Calculated properties

SrCdAsF (space group P4/nmm), temperature: 300 by r2SCAN+rVV10 → Γ_4ph/Γ_total of heat-carrying phonons at 300 K (r2SCAN, BTE) 7 %, r2SCAN BTE mean free path Λ50 at 50% thermal conductivity accumulation at 300 K 27.2 nm
monoclinic Hg2AsCl (space group P2/m) by r2SCAN+D4 → electron density-of-states effective mass 0.13 m₀, smallest vertical gap to the next band up among states near the conduction band edge 1.31 eV, minimum directional electron effective mass 0.05 m₀, maximum directional electron effective mass 0.27 m₀, splitting between the lowest and next conduction bands at the conduction band minimum 1.44 eV, hole density-of-states effective mass 0.80 m₀
tetragonal ordered In0.5Al0.5O (space group I-42d) by a calculation of effective masses (r2SCAN on HSE06's structure, without spin-orbit coupling) → minimum eigenvalue of the hole effective-mass tensor 0.52 m₀, maximum eigenvalue of the hole effective-mass tensor 2.72 m₀, splitting between the top two valence bands at the VBM 1.52 eV, smallest vertical gap to the next band up among states near the conduction band edge 1.11 eV, r2SCAN minimum direct VB1–VB2 splitting near the VBM 1.15 eV
SrNb2O6 (space group P21/c) by DFT (r2SCAN) → mean atomic volume 13.3 Å³ per atom [experiment: volume = 13.18 Å³/atom (diffraction)]
hexagonal CaBa2Br6 (space group P-62m) by r2SCAN+rVV10 → calculated electronic band gap 3.79 eV
orthorhombic NiScSi3 (space group Cmmm) by DFT (r2SCAN) → hyperbolic bandwidth 0.00 eV, chroma in the L*a*b* color space 0.00, CIE L* 77, redness (a*) 0.00, b* value 0.00, plasma energy (minimum over polarisation directions) 2.58 eV
tetragonal InPd5P (space group P4/mmm) by DFT (PBEsol) → electron-phonon resistivity at 300 K 11.5 μΩ cm
Bi2Po2Se (space group R-3m) by r2SCAN with spin-orbit coupling → E_inv (r2SCAN, negative for inverted bands) -1.16 eV